First-principles data

WC-type RuB, (10-10) plane strained biaxially by +2% by PET-OMAD-S (machine-learned potential) (remark: without LO-TO splitting) → top optical phonon 547 cm⁻¹
Zr<sub>3</sub>VC<sub>2</sub>N<sub>2</sub> [No. 187] by rev-vdW-DF2 → volume 11.4 Å³ per atom
GaIn<sub>3</sub>As<sub>4</sub> [No. 31] by DFT (PBEsol) (remark: without LO-TO splitting) → top optical phonon 244 cm⁻¹
V<sub>4</sub>W [No. 87] by r2SCAN meta-GGA → density of states within about 0.2 eV of the Fermi level 1.330 states/eV per atom
Ba3Y4O9 [R3] by GW (G₀W₀@r2SCAN) → theoretical band gap 5.03 eV [experimental value: band gap = 5.59 eV (powder, diffuse reflectance)]
Cd<sub>2</sub>HgS<sub>2</sub>Te [No. 44], (010) biaxial strain, ε<sub>∥</sub> = +3%, ε<sub>⊥</sub> = 0 by B1WC → theoretical smallest direct gap 0.800 eV
rocksalt ZnO, (110) plane strained biaxially by +1.5% by GLLB-SC → theoretical smallest direct gap 3.151 eV [experimental value: unstrained ZnO (hexagonal, P63mc): band gap = 3.3 eV]
Ag<sub>2</sub>SI<sub>4</sub> [No. 87] by r2SCAN meta-GGA → mean electron mass 0.63 electron masses
In<sub>6</sub>P<sub>2</sub>As<sub>3</sub>Sb [No. 156] by PET-MAD-S 1.6 (machine-learned potential) → elastic constant C44 21.61 GPa, Poisson's ratio (Hill average) 0.302, Vickers hardness (empirical estimate) 3.878 GPa, longitudinal speed of sound in a polycrystal 4.119 km/s, transverse speed of sound in a polycrystal 2.195 km/s, elastic Debye temperature 239.1 K
CuCd<sub>2</sub>GaS<sub>4</sub> [No. 82] by r2SCAN meta-GGA → lowest optical phonon at the zone centre (negative if imaginary) 61.59 cm⁻¹
Sc<sub>6</sub>Sn<sub>2</sub>N [No. 225] by DFT (PBEsol) (remark: without LO-TO splitting) → top optical phonon 474 cm⁻¹
WPdPt [No. 63], (100) plane strained biaxially by +3.6% by DFT-LDA → theoretical band gap 0.00 eV
Na<sub>2</sub>SnCl<sub>5</sub>F [No. 8] by r2SCAN meta-GGA → mean distance from F to its nearest neighbour 2.032 Å, mean distance from Cl to its nearest neighbour 2.442 Å
SrGaAlTe2S2 [Pnc2] by DFT (PBEsol) (remark: doubtful) → hole mass (harmonic mean over directions) 1.233 m_e
LaY<sub>2</sub>NC<sub>2</sub> [No. 164] by PET-OMAD-S (machine-learned potential) → lowest optical phonon at the zone centre (negative if imaginary) 77.99 cm⁻¹
Ga<sub>2</sub>Si<sub>2</sub>O<sub>7</sub> [No. 12] by DFT (PBEsol) → lowest optical phonon at the zone centre (negative if imaginary) 56.31 cm⁻¹, mean electronic relative permittivity 3.499, long-wavelength refractive index (mean over directions) 1.871
AgCuZn<sub>4</sub> [No. 123] by r2SCAN meta-GGA → volume 16.6 Å³ per atom
Rh2PtCuAl4 [C222] by HSE06 hybrid DFT → volume 13.6 Å³ per atom
C2BrNO [P-1], at 3 GPa by SevenNet-l3i5+D3(BJ) (machine-learned potential) (remark: without LO-TO splitting) → top optical phonon 2260 cm⁻¹
Rb₂LiSbCl₆ [Fm-3m] by G0W0+BSE → binding energy of the lowest direct exciton 0.686 eV, energy of the lowest bright exciton 4.581 eV, refractive index at 589 nm with excitons 1.929
Ba2HfZrO6 [P4/mmm], -1.6% biaxial strain in the (001) plane by HSE06 hybrid DFT → theoretical band gap 4.85 eV
In2GaAlAs4 [P-4m2] by HSE06 hybrid DFT → theoretical band gap 1.12 eV
rocksalt SrO [No. 225], under uniaxial strain of -2.4% in the [111] direction, other dimensions fixed by r2SCAN meta-GGA → static permittivity 15.8 [experimental value: unstrained SrO (Fm-3m): static permittivity = 13]
Ni<sub>3</sub>InSi<sub>2</sub> [No. 191] by r2SCAN meta-GGA → density 6.968 g/cm³, mean distance to the nearest neighbour 2.388 Å, lattice constant a 5.093 Å, lattice constant c 3.682 Å, mean distance from the In site to its 6 nearest neighbours 2.546 Å
HfTaCSb [No. 187] by PET-OMat-S (machine-learned potential) → shear modulus (Hill average) 74.76 GPa, Young's modulus (Hill average) 193.6 GPa, elastic constant C11 233.4 GPa, elastic constant C12 102.4 GPa, elastic constant C13 123.4 GPa, elastic constant C33 253.3 GPa
Ti<sub>6</sub>W<sub>3</sub>NiPd<sub>2</sub> [No. 71] by r2SCAN meta-GGA → volume 15.2 Å³ per atom
TlOCl [No. 59] by HSE06+D3(BJ) → theoretical band gap 1.94 eV
B<sub>5</sub>P<sub>2</sub>AsBiSb [No. 1] by PET-OMat-S (machine-learned potential) → bulk modulus 119 GPa
ZrIn<sub>3</sub> [No. 139] by r2SCAN meta-GGA → lowest optical phonon at the zone centre (negative if imaginary) 77.44 cm⁻¹
orthorhombic Sb2Se3 [Pnma], -3% biaxial strain in the (010) plane, other dimensions held by HSE06+D3 (remark: doubtful) → energy relative to the unstrained cell 8.388 meV/atom
LaHfIr<sub>2</sub> [No. 123] by DFT (PBEsol) → bulk modulus 154 GPa
BeCd<sub>3</sub>Te<sub>4</sub> [No. 121] by LAK → theoretical band gap 1.58 eV